When Ti3TaIn2C2 (space group P3m1) is calculated with r²SCAN, the a is 3.125 Å, the c lattice constant is 14.27 Å, the crystal density is 7.958 g cm⁻³ and the mean nearest-neighbour distance is 2.351 Å.
When the copper cobalt tin selenide CuCoSnSe4 (space group Imma) (+3% biaxial strain in the (001) plane) is calculated with HSE, the a is 7.598 Å, the lattice parameter b is 7.765 Å, the c lattice constant is 10.23 Å, the crystal density is 6.132 g cm⁻³, the mean nearest-neighbour distance is 2.474 Å and the minimum first-shell distance around Se is 2.416 Å.
We ran DD-r²SCANH on K2TeO2F4 (space group I4/m) (on the lattice of Rb2TeO2F4) and found that its theoretical direct band gap is 8.784 eV.
When the lithium radium lead selenide Li2RaPbSe4 (space group I-42m) is calculated with r²SCAN, the conduction-band effective mass is 0.44 m_0.
When intermetallic FeRh7 (space group I4/mmm) is calculated with GGA-PBEsol, the crystal density is 12.12 g cm⁻³, the mean nearest-neighbour distance is 2.647 Å, the a is 3.765 Å, the c lattice constant is 15.01 Å and the average distance from the Rh site to its 12 nearest neighbors is 2.661 Å.
Measurements on CuAlS2 (I-42d) find a band gap of 3.5 eV (optical absorption and thermoreflectance). We ran HSE on copper aluminium disulphide (space group P1) and found that its theoretical band gap is 2.00 eV.
We ran rev-vdW-DF2 on ZrSeTe (space group P3m1) and found that its formation energy from the elements is -1.13 eV atom⁻¹.
When ordered PbS0.4Se0.2Te0.4 (space group I4mm) is calculated with GGA-PBEsol (remark: doubtful), the strong-absorption onset (α = 10 μm⁻¹) is 1.058 eV.
When the potassium copper zinc oxide KCuZnO2 (space group C2/m) is calculated with r²SCAN, the crystal density is 4.354 g cm⁻³, the mean nearest-neighbour distance is 2.069 Å, the a is 12.64 Å, the lattice parameter b is 3.209 Å, the c lattice constant is 7.796 Å and the ∠(a, c) of the conventional cell is 105.3 °.
When BaHfSb2O8 (space group P-3m1) is calculated with r²SCAN, the elastic stiffness coefficient c33 is 89.96 GPa, the elastic stiffness coefficient c44 is 22.60 GPa, the isotropic Poisson ratio (VRH) is 0.315, the speed of sound (longitudinal, polycrystalline) is 4.333 km/s, the vt (polycrystal) is 2.252 km/s and the Debye temperature from elastic wave velocities is 287.4 K.
When Nb8Ti (space group I4/mmm) (-2.4% biaxial strain in the (100) plane) is calculated with HSE, the density of states N(E) averaged over approximately EF ± 0.2 eV is 1.173 states/eV per atom, the ΔE vs. the undeformed cell is 16.83 meV per atom and the average in-plane stress (tensile positive) is -6.426 GPa.
We ran r²SCAN on Ge4Si3C (space group R3m) and found that its volume is 19.0 Å^3/atom.
We ran r²SCAN on Hf2PtGe (space group P21/m) (+1% biaxial strain in the (001) plane) and found that its density of states N(E) averaged over approximately EF ± 0.2 eV is 0.564 states/eV per atom, its ΔE vs. the undeformed cell is 2.771 meV per atom and its average in-plane stress (tensile positive) is 2.222 GPa.
When C2H4Se2 (space group Pna21) is calculated with r²SCAN+D3(BJ), the conduction-band effective mass is 2.16 m_0.
When the mercury magnesium sulfide HgMg2S3 (space group P3m1) is calculated with r²SCAN+rVV10, the formation energy from the elements is -1.19 eV atom⁻¹.
When intermetallic Mg4Au3In (space group R-3m) is calculated with GGA-PBEsol (remark: without LO-TO splitting), the maximum zone-center phonon frequency (no LO-TO splitting) is 247 1/cm.
When Br (Cmce) at ambient pressure is measured, the volume is 32.57 Å³/atom (123 K, diffraction). When elemental bromine (space group Cmce) (at 1 GPa) is calculated with LDA, the volume is 26.2 Å^3/atom.
When the hafnium tantalum selenide HfTa2Se4 (space group C2/m) is calculated with PET-OMat-S (machine-learned potential), the volume is 20.6 Å^3/atom.
When ordered CoSe0.5S0.5 (space group P-3m1) is calculated with HSE, the theoretical band gap is 0.00 eV.
We ran r²SCAN on the zirconium platinum germanide ZrPtGe (space group Pnma) (-0.5% biaxial strain in the (001) plane) and found that its longest Ge–neighbour distance in the first coordination sphere is 2.888 Å and its strain along the (001) plane normal is 0.382 %.
When intermetallic V3FeCo4 (space group I4/mmm) is calculated with GGA-PBEsol, the crystal density is 8.471 g cm⁻³, the mean nearest-neighbour distance is 2.458 Å, the a is 3.534 Å, the c lattice constant is 13.95 Å and the average distance from the V site to its 12 nearest neighbors is 2.496 Å.
We ran GGA-PBEsol on Ga4As3Bi (space group P-43m) (+1.5% shear strain between [001] and [110]) and found that its mean nearest-neighbour distance is 2.513 Å.
When Al2CuCoIr2Ti2 (space group P-4m2) (spins up-up-down) is calculated with HISS, the net spin moment is 0.05 μB per atom.
When GaLuB2O6 (space group R-3) (+1.5% biaxial strain in the (0001) plane) is calculated with r²SCAN, the directionally averaged hole effective mass (harmonic mean) is 1.950 m_0, the ΔE vs. the undeformed cell is 4.994 meV per atom and the average in-plane stress (tensile positive) is 5.777 GPa.
We ran r²SCAN on TiK2Br4I2 (space group C2/m) (at 1.5 GPa) and found that its strong-absorption onset (α = 10 μm⁻¹) is 1.632 eV, its reflectivity at 589 nm is 19.30 %, its index of refraction at 589 nm is 2.076, its extinction coefficient k at 589 nm is 0.910, its index of refraction at 193 nm is 1.856 and its extinction coefficient k at 193 nm is 0.315.
We ran MACE-MPA-0 (machine-learned potential) on Cd5OSe4 (space group I-4m2) and found that its B0 is 46 GPa.
When the scandium gallium yttrium nitride ScGa2YN4 (space group Pmm2) is calculated with WC, the formation energy from the elements is -0.94 eV atom⁻¹.
We ran GGA-PBEsol on Pd2Fe3Ni2 (space group R3m) and found that its density of states N(E) averaged over approximately EF ± 0.2 eV is 0.897 states/eV per atom, its spin polarisation of the electronic states near the Fermi level is -62.18 % and its largest local spin magnetic moment μ_spin is 2.778 Bohr magnetons.
When ordered Hf0.5Ti0.5ZrO (space group P1) is calculated with MACE-MPA-0 (machine-learned potential), the volume is 15.0 Å^3/atom.
In experiments on FeAl (Pm-3m), the ordered moment is 0 μB (for Fe). When CsCl-type iron monoaluminide is calculated with HISS (remark: doubtful: the cells may be in different spin or electronic states, so their differences needn't come from the stated change), the density of states N(E) averaged over approximately EF ± 0.2 eV is 0.430 states/eV per atom, the spin polarisation of the electronic states near the Fermi level is -29.45 % and the largest local spin magnetic moment μ_spin is 1.849 Bohr magnetons.
When BaPbSn2O6 (space group R32) is calculated with TASK, the conduction-band effective mass is 0.34 m_0.
In experiments on LaGa2 (P6/mmm), the volume is 23.79 Å³/atom (diffraction). We ran PET-MAD-S 1.6 (machine-learned potential) on intermetallic LaGa2 (space group P6/mmm) and found that its volume is 23.6 Å^3/atom.